crystal & symmetry & case & experiment & functional & remark & result \\
\hline
InGa2N3 & Cm & - & - & PBE & - & a 5.776 Å; b-axis lattice constant 10.02 Å; cell parameter along the c axis 5.782 Å; ρ$_{calc}$ 6.237 g/cm3; mean distance to the closest neighbouring atom 1.997 Å; β (conventional cell) 109.4 degrees \\
CdO$_2$Zn & P3m1 & -1.5% uniaxial deformation along [0001] & - & PBEsol & - & a 3.407 Å; cell parameter along the c axis 16.62 Å; ρ$_{calc}$ 6.255 g/cm3; mean distance to the closest neighbouring atom 2.044 Å; shortest center-to-vertex distance in the Zn coordination polyhedron 1.941 Å; maximum first-shell bond length around zinc 2.036 Å \\
AlGaSb$_2$ & R3m & biaxially strained by +1.2% in the (0001) plane & - & PBEsol & - & a 4.396 Å; cell parameter along the c axis 21.14 Å; ρ$_{calc}$ 4.792 g/cm3; mean distance to the closest neighbouring atom 2.664 Å; shortest center-to-vertex distance in the Al coordination polyhedron 2.673 Å; maximum first-shell bond length around aluminum 2.681 Å \\
AuGa$_7$Gd$_2$ & P4mm & - & - & PBE+U & - & a 4.295 Å; cell parameter along the c axis 10.88 Å \\
HfTe$_4$Ti & P$\bar{3}$m1 & -1% uniaxial deformation along [11$\bar{2}$0] & - & PBE+D3(BJ) & - & a 3.789 Å; cell parameter along the c axis 12.96 Å; ρ$_{calc}$ 7.641 g/cm3; mean distance to the closest neighbouring atom 2.807 Å; shortest center-to-vertex distance in the Ti coordination polyhedron 2.760 Å; maximum first-shell bond length around titanium 2.767 Å \\
MoS$_6$Se$_2$W$_3$ & P3m1 & +3% uniaxial deformation along [11$\bar{2}$0] & - & PBE+D3(BJ) & - & a 3.191 Å; cell parameter along the c axis 24.42 Å; ρ$_{calc}$ 7.559 g/cm3; mean distance to the closest neighbouring atom 2.420 Å; shortest center-to-vertex distance in the W coordination polyhedron 2.399 Å; maximum first-shell bond length around tungsten 2.539 Å \\
tetragonal perovskite SZO & - & biaxially strained by -2.4% in the (001) plane & unstrained SrZrO3 (tetragonal perovskite, I4/mcm): density = 5.3 g/cm³ (1173 K, theoretical density); unstrained SrZrO3 (tetragonal, I4/mcm): a = 5.85, c = 8.295 Å (high-temperature form, above 900 C) & PBEsol & - & a 5.606 Å; cell parameter along the c axis 8.445 Å; ρ$_{calc}$ 5.677 g/cm3; mean distance to the closest neighbouring atom 2.166 Å; shortest center-to-vertex distance in the Sr coordination polyhedron 2.557 Å; maximum first-shell bond length around strontium 2.803 Å \\
Co$_3$Ir & Cmc2$_1$ & - & - & PBE & - & a 8.292 Å; b-axis lattice constant 5.134 Å; cell parameter along the c axis 4.494 Å; ρ$_{calc}$ 12.81 g/cm3; mean distance to the closest neighbouring atom 2.524 Å \\
Ba$_2$O$_6$TiZr & P4/mmm & -1.6% uniaxial deformation along [001] & - & PBE & - & a 5.846 Å; cell parameter along the c axis 4.088 Å; ρ$_{calc}$ 6.059 g/cm3; mean distance to the closest neighbouring atom 2.196 Å; shortest center-to-vertex distance in the Ba coordination polyhedron 2.907 Å; maximum first-shell bond length around barium 2.923 Å \\
Si3C2Ge & Imm2 & -4.5% biaxial strain in the (001) plane & - & PBEsol & - & a 2.984 Å; b-axis lattice constant 9.786 Å; cell parameter along the c axis 5.007 Å; ρ$_{calc}$ 4.109 g/cm3; mean distance to the closest neighbouring atom 1.942 Å; shortest center-to-vertex distance in the Ge coordination polyhedron 2.313 Å \\
BaPbLaPO6 & F-43m & - & - & PBEsol & - & a 8.136 Å; ρ$_{calc}$ 7.529 g/cm3; mean distance to the closest neighbouring atom 2.025 Å; shortest center-to-vertex distance in the P coordination polyhedron 1.734 Å; maximum first-shell bond length around phosphorus 1.734 Å \\
AuIn & P-3m1 & - & - & r2SCAN & - & a 3.746 Å; cell parameter along the c axis 7.757 Å; ρ$_{calc}$ 10.99 g/cm3; mean distance to the closest neighbouring atom 2.779 Å \\
BaFe2S3 & Cmcm & +0.75% uniaxial strain along [100] & BaFe2S3 (Cmcm): a = 8.795, b = 11.244, c = 5.292 Å (powder XRD at room temperature, on the paper's own axes) & PBE & doubtful & a 8.820 Å; b-axis lattice constant 10.68 Å; cell parameter along the c axis 5.174 Å; ρ$_{calc}$ 4.704 g/cm3; mean distance to the closest neighbouring atom 2.354 Å; shortest center-to-vertex distance in the Fe coordination polyhedron 2.170 Å \\
Ca$_2$O$_6$SnZr & P4/mmm & at a pressure of 7.5 GPa & - & PBE & - & a 4.043 Å; cell parameter along the c axis 8.024 Å; ρ$_{calc}$ 4.888 g/cm3; mean distance to the closest neighbouring atom 2.170 Å; shortest center-to-vertex distance in the Sn coordination polyhedron 1.983 Å; maximum first-shell bond length around tin 2.021 Å \\
beryllium & P6$_3$/mmc & - & a = 2.28, c = 3.57 Å (hexagonal close packing), density = 1850 kg/m³ (at STP) & PBEsol & - & a 2.255 Å; cell parameter along the c axis 3.567 Å; ρ$_{calc}$ 1.905 g/cm3; mean distance to the closest neighbouring atom 2.208 Å \\
KLuO$_6$Sn$_2$ & P4/mmm & - & - & PBEsol & - & a 3.995 Å; cell parameter along the c axis 8.076 Å; ρ$_{calc}$ 7.053 g/cm3; mean distance to the closest neighbouring atom 2.160 Å \\
ilmenite cadmium titanium oxide & - & - & a = 5.26, c = 14.94 Å (E2_2 (ilmenite type)), density = 5.8 g/cm³ (ilmenite) & PBEsol & - & a 5.242 Å; cell parameter along the c axis 14.85 Å; ρ$_{calc}$ 5.873 g/cm3; mean distance to the closest neighbouring atom 1.950 Å; shortest center-to-vertex distance in the Cd coordination polyhedron 2.219 Å; maximum first-shell bond length around cadmium 2.411 Å \\
inverse trirutile Cr$_2$O$_6$Te & - & biaxially strained by +1.5% in the (001) plane & unstrained Cr2O6Te (trirutile, P42/mnm): a = 4.546, c = 9.014 Å & PBE & not the ground state & a 4.664 Å; cell parameter along the c axis 9.075 Å; ρ$_{calc}$ 5.511 g/cm3; mean distance to the closest neighbouring atom 1.973 Å; shortest center-to-vertex distance in the Te coordination polyhedron 1.967 Å; maximum first-shell bond length around tellurium 2.002 Å \\
K$_2$O$_6$SbTa & P4/mmm & at a pressure of 4 GPa & - & PBEsol & - & a 3.961 Å; cell parameter along the c axis 7.886 Å; ρ$_{calc}$ 6.402 g/cm3; mean distance to the closest neighbouring atom 2.139 Å; mean distance d$_{avg}$ of the 6 nearest atoms from the Sb site 1.977 Å \\
PbSn4Se5 & I4/mmm & - & - & PBEsol & - & a 4.226 Å; cell parameter along the c axis 29.90 Å; ρ$_{calc}$ 6.697 g/cm3; mean distance to the closest neighbouring atom 2.964 Å; shortest center-to-vertex distance in the Sn coordination polyhedron 2.949 Å; maximum first-shell bond length around tin 3.004 Å \\
ZnGeN2 & P-6m2 & at 1.5 GPa & - & PBE+D3(BJ) & - & a 3.293 Å; ρ$_{calc}$ 5.579 g/cm3; mean distance to the closest neighbouring atom 1.901 Å; shortest center-to-vertex distance in the Ge coordination polyhedron 1.901 Å; maximum first-shell bond length around germanium 1.901 Å; volume strain ε$_V$ -2.563 % \\
HfSSe & P2/m & biaxially strained by +3% in the (100) plane & - & PBE+D3(BJ) & - & a 5.882 Å; b-axis lattice constant 3.767 Å; cell parameter along the c axis 6.509 Å; ρ$_{calc}$ 6.668 g/cm3; mean distance to the closest neighbouring atom 2.603 Å; shortest center-to-vertex distance in the Se coordination polyhedron 2.682 Å \\
C54 titanium disilicide & - & - & a = 4.8, b = 8.27, c = 8.55 Å (quoted from Rosenkranz and Frommeyer, on the paper's own axes), density = 4.043 g/cm³ & PBE & - & a 4.806 Å; b-axis lattice constant 8.267 Å; cell parameter along the c axis 8.557 Å; ρ$_{calc}$ 4.065 g/cm3; mean distance to the closest neighbouring atom 2.541 Å; shortest center-to-vertex distance in the Si coordination polyhedron 2.533 Å \\
AgBr$_2$F$_3$Na$_4$ & Immm & +1% uniaxial deformation along [010] & - & PBEsol & - & a 3.587 Å; b-axis lattice constant 5.523 Å; cell parameter along the c axis 18.52 Å; ρ$_{calc}$ 3.770 g/cm3; mean distance to the closest neighbouring atom 2.456 Å; shortest center-to-vertex distance in the Br coordination polyhedron 2.794 Å \\